Simulation summary

SnGa₂MgN₄ (I4̄2m) was studied in r²SCAN+rVV10, where its ρ_calc equals 5.62 g cm⁻³, its energy relative to competing phases equals 43 meV atom⁻¹ and its cohesive energy equals 4.39 eV atom⁻¹.
Within HSE, Hf₇TaP₁₆O₅₆ (P1) is found to have a calculated band gap of 1.93 eV.
Y₅P₄S (I4/mmm) was studied in r²SCAN+rVV10 (remark: 100% if the elements aren't told apart), where its Wulff area ratio A_{hkl}/A_total for the dominant form equals 68 %.
Within PBEsol ΔSCF, scaled to measurement, GdNa₃I₆ (P2₁/c) is found to have a predicted lowest Ce³⁺ 4f → 5d excitation energy of 3.31 eV.
A palladium atom occupying a silver lattice site in HgAg₂GeSeS₃ (Cm) was studied in r²SCAN, against HSE06's band edges, where its donor depth below Ec equals 0.45 eV, its deepest defect transition level, from the nearer of the VBM and CBM equals 0.45 eV, its acceptor level above the VBM equals 1.00 eV, its classical barrier for nonradiative carrier capture equals 0.11 eV and its acceptor-related photoluminescence band maximum ħω_max equals 0.33 eV.
fluoranil (P2₁/c) was studied in DD-RSH-CAM, where its calculated DD-RSH-CAM minimum direct gap minus fundamental gap equals 0.06 eV.
terbium pentaphosphide (P2₁/m) was studied in HSE (remark: 4f moments left out), where its total magnetic moment per atom equals 0.00 μB/atom.
Within r²SCAN, the (111) face of bismuth triazide (P1̄) is found to have a γ_surf of 0.19 J m-2.
HfSe₂Cl₂ (C2/m) was studied in HSE06+D3, where its calculated direct band gap equals 1.57 eV, its calculated Eg (with SOC) equals 1.42 eV, its ρ_calc equals 5.78 g cm⁻³ and its energy relative to competing phases equals 27 meV atom⁻¹.
The (201̄) face of Ga₃CuMg₃ (C2/m) was studied in RPBE, where its ΔE_H (RPBE) equals 0.18 eV.
Experimentally, KRuO4 (I41/a) has a density of 3.32 g/cm³. Within r²SCAN, scheelite-type potassium perruthenate is found to have a ρ_calc of 3.37 g cm⁻³, an energy relative to competing phases of -17 meV atom⁻¹ and a cohesive energy of 4.31 eV atom⁻¹.
The (111) surface of Hf3TaGa2 (Fmm2) was studied in r²SCAN, where its γ_surf equals 2.10 J m-2.